monoclinic GeMg2O4 [#12], on the lattice of Mg2SnO4 | TPSS | extinction coefficient at 589 nm: 0.000
tetragonal aluminum gallium telluride AlGaTe2 [#129], -1% biaxial strain in the (001) plane | r²SCAN | lattice constant a: 4.099 Å | lattice constant c: 11.77 Å | density: 5.911 g/cm³ | mean distance to the nearest neighbour: 2.879 Å | shortest distance from Al to its first shell of neighbours: 2.858 Å | longest distance from Al to its first shell of neighbours: 2.929 Å
hexagonal potassium tin arsenide KSnAs [#186] | GW (G0W0 from PBEsol) | calculated band gap: 0.5 eV [experiment: optical gap = 0.65 eV (from a Tauc plot for an indirect gap, at an unstated temperature, by diffuse reflectance)]
CoRh6Au [P4/mmm] | BEEF-vdW (remark: not the ground state) | net magnetic moment: 0.0 μB per atom
cubic sodium vanadium telluride Na3VTe4 [#215] | r²SCAN | hole mass (harmonic mean over directions): 2.319 m_e
KRb3Li4Te4 [Pmm2] | GGA-PBEsol | energy relative to the I4mm order: -0.223 meV/atom
Li14Mn2O9 [P-3], +2% biaxial strain in the (0001) plane | MACE-MPA-0+D3(BJ) (machine-learned potential) | energy relative to the unstrained cell: 3.282 meV/atom | mean in-plane stress, positive in tension: 2.691 GPa
rock-salt CaO [#225], -2.4% biaxial strain in the (110) plane | GLLB-SC | mean electron effective mass: 0.62 electron masses [experiment: unstrained CaO (phase not stated): electron mass = 0.68 m_e (700 to 800 K, polaron, Hall mobility)]